## Cd5HgS2Se4 [P1]
B3PW91 results
theoretical band gap: 1.67 eV

## CrCuAl [P4/nmm], (101) face, 8.3 Å film
HSE06 hybrid DFT results
theoretical band gap: 0.00 eV

## HgZn2SSe2 [Cm], (010) face, 4.0 Å film
HISS results
theoretical band gap: 3.23 eV

## Fe3Co2Pt4 [C2/m]
GAM results
theoretical band gap: 0.00 eV

## Pu4Sb3P [Pm-3m]
GGA-PBEsol results
theoretical band gap: 0.00 eV

## Mg2Zn2Al, film, in (100) orientation,, about 13 Å thick (on the ordered crystal's own axes), with Ca for the outermost Mg
HISS results
theoretical band gap: 0.00 eV

## Mn4Rh4Co3IrSi4 [P-43m]
GGA-PBEsol results
theoretical band gap: 0.00 eV

## RuNi4Al5 [P4/mmm], (110) face, 4.1 Å film
r2SCAN meta-GGA results
theoretical band gap: 0.00 eV

## Co2Ag3Cu [P3m1], (11-20) face, 8.1 Å film
GGA-PBEsol results
theoretical band gap: 0.00 eV

## CoNi2Al2 [I4/mmm], (001) face, 14.4 Å film
r2SCAN meta-GGA results
theoretical band gap: 0.00 eV

## fluorite neptunium dioxide, (110) face, 9.4 Å film
HSEsol results
theoretical band gap: 2.07 eV
experiment: NpO2 (Fm-3m): band gap = 2.85 eV (film, 295 K, optical absorption)

## Sb2Te2Se3 [C2/m]
HSE06+D3(BJ) results
theoretical band gap: 0.51 eV

## Rh2AgSn2 [P4/mbm], (101) face, 11.4 Å film
BEEF-vdW results
theoretical band gap: 0.00 eV

## Zr3Ti3Ge2Si [P-62m], (10-10) face, 6.1 Å film
HISS results
theoretical band gap: 0.00 eV

## MgGe2I6 [C2/m]
vdW-DF2 results
theoretical band gap: 2.37 eV

## CoPd2 [Immm], (001) face, 4.0 Å film
BLYP results
theoretical band gap: 0.00 eV